Task: estimate the GGA-PBEsol result for InGa3PSb3 (Pmm2).
Answer: energy of formation -0.11 eV per atom

Task: estimate the CHGNet 0.3.0+D3(BJ) (machine-learned potential) result for rhombohedral arsenic(III) telluride (-4.5% uniaxial strain along [0001]).
Answer: volume 26.8 Å³ per atom
Measurements on unstrained As2Te3 (C2/m) find a volume of 28.47 Å³/atom (diffraction).

Task: estimate the r²SCAN result for HfPtPdCu (I-4m2).
Answer: lattice constant a 3.986 Å, lattice constant c 7.731 Å, density 14.69 g/cm³, mean distance to the nearest neighbour 2.776 Å, shortest distance from Pt to its first shell of neighbours 2.776 Å and longest distance from Pt to its first shell of neighbours 2.819 Å

Q: What does GGA-PBEsol give for CaV2O6 (calcium metavanadate) (C2/m) (-4.5% biaxial strain in the (001) plane, other dimensions held) (remark: doubtful: two programs disagree under PBEsol)?
A: The energy relative to the unstrained cell is 16.95 meV/atom and the mean in-plane stress, positive in tension is -4.280 GPa.

Task: estimate the LDA (VWN) result for MnIr3 (P4/mmm) (remark: not the ground state).
Answer: calculated band gap 0.00 eV

Q: What does HSE06+BSE give for B3As2N (Cmc2_1)?
A: The refractive index at 589 nm with excitons is 3.068.

Task: estimate the r²SCAN result for Pb3SeTe2 (P-3m1).
Answer: energy of formation -0.56 eV per atom

Task: estimate the r²SCAN result for Be4IrIn (F-43m) (on the lattice of Be4IrAl).
Answer: mean distance to the nearest neighbour 2.267 Å and mean distance from the In site to its 16 nearest neighbours 2.556 Å

Q: What does vdW-DF3-opt1 give for CuC2N3 (Cmcm) (+1% biaxial strain in the (001) plane) (remark: doubtful: it relaxed to a cell whose proportions differ from the given one's by over 8%)?
A: The volume is 12.9 Å³ per atom.

Task: estimate the PET-OMAD-S+D3(BJ) (machine-learned potential) result for Ga6Se5S (P3m1) (+0.8% uniaxial strain along [1-100]).
Answer: volume 22.5 Å³ per atom

Q: What does GGA-PBEsol give for TiSi4C5 (I-4)?
A: The volume is 10.9 Å³ per atom.

Task: estimate the LDA result for Mg3Co2Ga (P4/mmm).
Answer: calculated band gap 0.00 eV

Q: What does HSE06 give for CdTe (cadmium(II) telluride) (-1% biaxial strain in the (110) plane)?
A: The calculated smallest direct gap is 1.509 eV.
Measurements on unstrained CdTe (F-43m) find a band gap of 1.44 eV.

Task: estimate the HSE06 result for Al3B2As5 (Imm2) (+3% biaxial strain in the (100) plane, other dimensions held).
Answer: calculated band gap 1.30 eV

Q: What does GGA-PBEsol give for MgZn5S2Se2Te2 (C2) (remark: doubtful)?
A: The mean electronic relative permittivity is 7.170 and the long-wavelength refractive index (mean over directions) is 2.678.

Task: estimate the r²SCAN result for K2SCl6 (C2/m) (remark: doubtful).
Answer: hole mass (harmonic mean over directions) 1.942 m_e

Task: estimate the HSE06+D3(BJ) result for Sb2S3 (P21/c) (+1.6% biaxial strain in the (010) plane, other dimensions held).
Answer: calculated smallest direct gap 2.453 eV
As measured, unstrained Sb2S3 (Pnma) has a smallest direct gap of 1.72 eV (single crystal, optical absorption).

Q: What does MS1 give for TiNi3Al2 (P4/mmm) (remark: doubtful: it includes the strain energy of another functional's geometry)?
A: The energy of formation is -0.61 eV per atom.

Task: estimate the SevenNet-0 (machine-learned potential) result for Rb3SeO4F (P-43m).
Answer: bulk modulus 24 GPa

Q: What does GGA-PBEsol give for CaLaPdAu (Amm2)?
A: The Poisson's ratio (Hill average) is 0.344, the longitudinal speed of sound in a polycrystal is 3.406 km/s, the transverse speed of sound in a polycrystal is 1.661 km/s and the elastic Debye temperature is 191.3 K.

Q: What does HISS give for BaPt2As (I-42d)?
A: The volume is 27.6 Å³ per atom.

Q: What does GAM give for Cs2KMoBrF5 (I4mm) (+1.5% biaxial strain in the (001) plane)?
A: The largest spin moment on one atom is 2.632 μB, the energy relative to the unstrained cell is 1.055 meV/atom and the mean in-plane stress, positive in tension is 0.571 GPa.

Q: What does vdW-DF give for CuAl2-type Ta2Ni (I4/mcm)?
A: The density of states within about 0.2 eV of the Fermi level is 1.026 states/eV per atom.

Task: estimate the MACE-MPA-0 (machine-learned potential) result for strontium pyroantimonate weberite (-2.4% biaxial strain in the (001) plane).
Answer: volume 13.6 Å³ per atom

Q: What does HSE06 give for Ta3Mo (Fm-3m)?
A: The density of states within about 0.2 eV of the Fermi level is 0.890 states/eV per atom and the mean Fermi velocity is 7.107 10⁵ m/s.

Q: What does LDA give for MoN (P63/mmc) (+1% uniaxial strain along [0001])?
A: The volume is 9.8 Å³ per atom.
In experiments on unstrained MoN (P63mc), the volume is 10.01 Å³/atom (diffraction).

Q: What does GGA-PBEsol give for Sr2Au2ZnSi5 (Amm2) (-1% uniaxial strain along [100])?
A: The density of states within about 0.2 eV of the Fermi level is 0.365 states/eV per atom, the energy relative to the unstrained cell is 0.428 meV/atom and the uniaxial stress, positive in tension is -0.727 GPa.

Q: What does GGA-PBEsol give for Zr4InB2S (P-6m2)?
A: The energy of formation is -0.89 eV per atom.

Task: estimate the PET-OMAD-S (machine-learned potential) result for CuInBi (P6_3mc).
Answer: energy of formation 0.09 eV per atom

Task: estimate the GGA-PBEsol result for Ag4C2SO5 (Pm).
Answer: energy of formation -0.62 eV per atom

Task: estimate the PET-OMat-S (machine-learned potential) result for MnRh4 (I4/m) (remark: not the ground state).
Answer: elastic constant C44 144.2 GPa, Poisson's ratio (Hill average) 0.212, longitudinal speed of sound in a polycrystal 5.213 km/s, transverse speed of sound in a polycrystal 3.151 km/s and elastic Debye temperature 431.9 K

Q: What does HSE06 give for SrPdGe3 (I4mm) (at 5 GPa) (remark: without LO-TO splitting)?
A: The top optical phonon is 233 cm⁻¹.